DFT results

With rigid-ion Morse (force field), we obtain for 2H-CuAlO2 (P63/mmc) an atomic volume of 10 Å3/atom. Measurements on it find a volume of 9.99 Å³/atom (diffraction).
Calculations on A-La₂O₃ with PBE0@PBE yield a calculated E_gap of 6.5 eV. As measured, it has a band gap of 5.7 eV.
With MACE-MPA-0+D3(BJ) (machine-learned potential), we obtain for ordered W₀.₅Mo₀.₅Se₀.₅S₀.₅Te (P3m1) (SL with (m, n) = (1, 1)) an atomic volume of 22 Å3/atom.
Calculations on ordered Al₀.₅Ga₀.₅As (P3m1) (SL with (m, n) = (4, 4)) with PW91 yield an atomic volume of 24 Å3/atom.
Calculations on ordered CsI₀.₅Br₀.₅ (Pmma) (SL with (m, n) = (2, 2)) with PBEsol yield a hole effective mass mh* harmonically averaged over directions of 0.934 m_0.
With PBE+D3(BJ), we obtain for a sheet of InTe (two layers, parallel, Te over Te) an ionization potential (IP) of 5.2 eV.
With HSE06, we obtain for a sheet of InSe (two layers, turned 180°, Se over In) a calculated E_gap of 1.8 eV.
Calculations on ordered Cd₀.₅Zn₀.₅Se₀.₅S₀.₅ (Pmm2) (SL with (m, n) = (3, 3)) with MACE-MPA-0 (machine-learned potential) yield an atomic volume of 25 Å3/atom.
Calculations on Cd4TeSSe2 (P3m1) (1 + 1 superlattice) with PBEsol yield a formation energy per atom of -0.5 eV/atom.
Calculations on NiPtFePd (Pmmm) with PBE yield an a of 3.664 Å, a lattice constant b of 3.846 Å, a cell parameter along the c axis of 3.870 Å, a ρ of 12.67 g/cm3, a mean nearest-neighbour distance of 2.656 Å and an average distance between Pt and its 12 nearest neighbours of 2.683 Å.
Calculations on a freestanding sheet of Bi₂Te₃ with PBE+D3(BJ) yield a formation energy per atom of -0.1 eV/atom.
With PET-MAD-S 1.6 (machine-learned potential), we obtain for PbSnSSe (P3m1) (SL with (m, n) = (1, 1)) a K0 of 24 GPa.